Calculated properties

With GW (G0W0 from PBEsol), we obtain for hexagonal close-packed zinc a theoretical band gap of 0.0 eV. Experimentally, Zn (P63/mmc) has a band gap of 0 eV (a metal, no gap).
With HISS, we obtain for YInRu2O7 (Imma) (remark: not the ground state; doubtful) a theoretical band gap of 2.1 eV.
Calculations on Ge₄Se₃Te (Pm) (+0.8% uniaxial strain along [010]) with DD-r2SCANH yield a theoretical band gap of 1.0 eV.
Calculations on La₂BaO₄ (Cmcm) with hybrid DFT (HSE06) yield a theoretical band gap of 4.1 eV.
Calculations on chalcopyrite zinc silicon phosphide (I4̄2d) (-0.8% biaxial strain in the (001) plane) with TASK yield a theoretical band gap of 2.1 eV. In experiments on unstrained ZnSiP2 (chalcopyrite, I-42d), the band gap is 2.07 eV (pseudodirect).
Calculations on AuSn4InSb4 (P2) (-1.5% uniaxial strain along [001]) with hybrid DFT (HSE06) yield a theoretical band gap of 0.0 eV.
With DFT (LDA), we obtain for Ga₂In₃Sc₂N₇ (I4mm) (remark: doubtful: the gap is so narrow that the bands may be crossed or inverted) a theoretical band gap of 0.1 eV.
Calculations on UPb3 (P4/mmm) with hybrid DFT (HSE06) yield a theoretical band gap of 0.0 eV. Measurements on UPb3 (Pm-3m) find a band gap of 0 eV (a metal, no gap).
With DFT-PBEsol, we obtain for AgOsSc₂ (P4/mmm) a theoretical band gap of 0.0 eV.
Calculations on WF₄ (tungsten tetrafluoride) (I4/mmm) with HISS+SOC (remark: doubtful) yield a theoretical band gap of 1.4 eV.
Calculations on V₃GeSi₅ (I4mm) with MVS yield a theoretical band gap of 0.0 eV.
Calculations on IrSb3Se3S5 (Cm) with DFT (LDA) yield a theoretical band gap of 0.0 eV.